Simulation summary

At the DFT (PBEsol) level, ZrPtSi (Pnma) (biaxially strained by -3% in the (001) plane) shows a unit-cell edge length a of 6.385 Å, a b of 3.769 Å, a cell length c of 7.710 Å, a density of 11.26 g/cm^3, a mean nearest-neighbor separation of 2.530 Å and a smallest first-neighbour distance of platinum of 2.454 Å. In the lab, ZrPtSi (Pnma) shows a = 6.597, b = 3.902, c = 7.539 Å (quoted from experiment, on the paper's own axes).
According to HSEsol, GeZrO3 (Amm2) has a calculated band-gap energy of 3.52 eV.
At the DFT (PBEsol) level, Cd2SrIrO6 (Fm-3m) shows an enthalpy of formation of -0.96 eV atom⁻¹.
At the DFT (PBEsol) level, ordered Zr0.25Hf0.75O2 (Cmmm) shows an electron effective mass m* of 0.84 m_0.
At the DFT (PBEsol) level, Ba2ZrTiO6 (P4/mmm) (biaxially strained by -0.8% in the (100) plane) shows a cell length c of 4.073 Å, a density of 6.290 g/cm^3, a mean nearest-neighbor separation of 2.166 Å, a smallest first-neighbour distance of zirconium of 2.037 Å, a longest Zr bond length in the first coordination shell of 2.097 Å and an out-of-plane strain ε⊥ for the (100) orientation of 0.518 %.
At the PBEsol+SOC level, a two-dimensional structure of ScGe2SbS5 (biaxial in-plane strain ε = +0.5%) shows a calculated band-gap energy of 0.70 eV.
According to rigid-ion Morse (force field), MgZn2O3 (P3m1) (at 16 GPa) has a volume per atom of 10.8 Å³/atom.
At the PET-OMAD-S (machine-learned potential) level, NbW6 (C2/m) shows a volume per atom of 15.9 Å³/atom.
At the MACE-MPA-0 (machine-learned potential) level, IrPt2TiSi4 (Pm) shows a volume per atom of 15.1 Å³/atom.
At the DFT-LDA level, ordered Mg0.5Zn0.5O (R3m) shows a volume per atom of 11.4 Å³/atom.
At the DFT (PBEsol) level, Rb3La2P3 (R-3m) shows a volume per atom of 43.5 Å³/atom.
At the MEAM (force field) level, Fe3Co (Cmmm) (+1.5% uniaxial strain along [010]) shows an E_strain of 1.740 meV per atom and a uniaxial stress (tension positive) of 3.228 GPa.